Calculated properties

Compound	Space group	Case	Method	Calculated band gap [eV]	experiment
KNa2Cu3P2	R-3m	-	HSE06 hybrid DFT	1.36	-
SbS	P-3m1	sheared by +0.75% between the [11-20] and [0001] axes	rVV10	0.00	-
Ga5N4As	I-4m2	lattice fixed to that of Al5N4As	HSE06 hybrid DFT	0.00	-
SnGe2O6	Ima2	-	HISS	5.41	-
strontium zinc oxide	R-3m	-1% equibiaxial strain in (10-10)	r2SCAN+D4	2.84	SrZnO2 (Pnma): band gap = 3.95 eV (nanostructure, optical absorption edge)
Al4TeSeS2	R3m	at 1 GPa	DD-r2SCANH	1.49	-
ZnGeS3	R-3	-	MGGAC	2.04	-
RbNaS	P-6m2	-	HSE06 hybrid DFT	2.84	-